DFT results

Within r2SCAN+D4, Ta3Te2 (I4/mmm) is found to have a V/N of 22.6 Å3/atom. Within Boltzmann equation in r2SCAN, with In's mass set to 12, In2Zr3Te6 (C2/m) (temperature: 300, mass of: In, mass: 12.0) is found to have an average phonon linewidth-to-frequency ratio at 300 K from the r2SCAN Boltzmann transport equation with the mass of one element modified of 6.36 %, an off-diagonal share of the phonon thermal conductivity at 300 K from r2SCAN Boltzmann transport with one atomic species assigned a different mass of 18.89 %, a 4-phonon to total scattering rate ratio τ_4ph⁻¹/τ_tot⁻¹ for heat-carrying modes with one element's mass rescaled (phonon BTE, r2SCAN, 300 K) of 11.0 % and a phonon MFP at 50% κL accumulation at 300 K from the r2SCAN BTE with the atomic mass of one element modified of 7.2 nm. stannite CuZn2InS4 (I-42m) was studied in an optimally tuned hybrid (PBE-based), where its tuned percentage of short-range HF exchange equals 26.5 % and its spread of the WF selected for tuning equals 0.67 Å². Experimentally, Tm (P63/mmc) has a work function of 3.1 eV (polycrystal, experimental value quoted from Rare Earth Metals and Alloys). A (10-12) slab of hcp Tm (P6_3/mmc) was studied in r2SCAN+rVV10, where its work function equals 3.10 eV.